First-principles data

At the DFT (r2SCAN) level, monoclinic Ni3 Ta1 (space group P21/m, #11) shows an a-axis lattice constant of 4.497 Å, a lattice parameter b of 5.070 Å, a unit cell dimension c of 8.554 Å and a β angle of 100.85 degrees. In the lab, it shows a = 4.532, b = 5.125, c = 8.632 Å (quoted cell, on the paper's own axes). At the revPBE level, tetragonal europium orthovanadate (space group I41/amd, #141) shows an a-axis lattice constant of 7.416 Å and a unit cell dimension c of 6.456 Å. In the lab, EuVO4 (I41/amd) shows a = 7.236, c = 6.366 Å (powder XRD at ambient conditions). At the HSEsol level, celestine (strontium sulfate) (space group Pnma, #62) shows an a-axis lattice constant of 8.278 Å, a lattice parameter b of 5.322 Å and a unit cell dimension c of 6.820 Å. Experiment gives it a = 8.354, b = 5.346, c = 6.867 Å (diffraction, on the paper's own axes). At the revPBE+D3 level, OsGe2 (space group C2/m) shows an a-axis lattice constant of 8.992 Å, a lattice parameter b of 3.073 Å, a unit cell dimension c of 7.653 Å and a β angle of 119.15 degrees. At the vdW-DF-cx level, orthorhombic K2 Pd1 Se10 (space group Pbam, #55) shows an a-axis lattice constant of 8.192 Å, a lattice parameter b of 16.273 Å and a unit cell dimension c of 10.985 Å. At the DFT (PBEsol) level, Ba2CoWO6 (space group Fm-3m) shows an a-axis lattice constant of 8.016 Å. As measured, Ba2CoWO6 (Fm-3m) has a = 8.106 Å (cubic double perovskite, rock-salt ordered, 300 K, neutron powder diffraction). At the BLYP level, stannite copper zinc germanium selenide (space group I-42m, #121) shows an a-axis lattice constant of 5.780 Å and a unit cell dimension c of 11.568 Å. As measured, Cu2ZnGeSe4 (I-42m) has a = 5.61, c = 11.047 Å (stannite, 300 K). According to r2SCAN+D4, Heusler Ru2HfSn (space group Fm-3m, #225) has an a-axis lattice constant of 6.391 Å. At the PBE+D3 level, Zn2MoO4(SeO3) (space group P21) (remark: D3 may have made this false) shows an a-axis lattice constant of 5.162 Å, a lattice parameter b of 8.381 Å, a unit cell dimension c of 7.275 Å and a β angle of 99.33 degrees. According to revPBE, cooperite (platinum(II) sulfide) has an a-axis lattice constant of 3.557 Å and a unit cell dimension c of 6.123 Å. Experimentally, it has a = 3.469, c = 6.109 Å (tetragonal, B17). At the rVV10 level, huntite-type YAB shows an a-axis lattice constant of 9.374 Å and a unit cell dimension c of 7.310 Å. Experimentally, it has a = 9.288, c = 7.226 Å (huntite). According to DFT (LDA), CdI2-type zirconium diselenide has an a-axis lattice constant of 3.694 Å and a unit cell dimension c of 5.954 Å. When it is measured, a = 3.772, c = 6.128 Å (CdI2 type, single crystal). According to OFR2, orthorhombic bismuth selenoiodide (space group Pnma, #62) has an a-axis lattice constant of 8.710 Å, a lattice parameter b of 4.197 Å and a unit cell dimension c of 10.728 Å. In the lab, BiSeI (Pnma) shows a = 8.697, b = 4.221, c = 10.574 Å (293 K, diffraction, on the paper's own axes). At the rVV10 level, cubic barium stannate shows an a-axis lattice constant of 4.191 Å. Experiment gives BaSnO3 (Pm-3m) a = 4.115 Å (cubic perovskite). According to rev-vdW-DF2, Mn5Si3-type Zr5Si3 has an a-axis lattice constant of 7.976 Å and a unit cell dimension c of 5.547 Å. In the lab, it shows a = 7.886, c = 5.558 Å (Mn5Si3 type). According to revPBE+D3, orthorhombic Ge3 Ni1 Y1 (space group Cmmm, #65) has an a-axis lattice constant of 4.041 Å, a lattice parameter b of 21.463 Å and a unit cell dimension c of 4.011 Å. Experimentally, it has a = 4.06, b = 21.529, c = 4.063 Å (SmNiGe3-type orthorhombic, powder XRD, on the paper's own axes).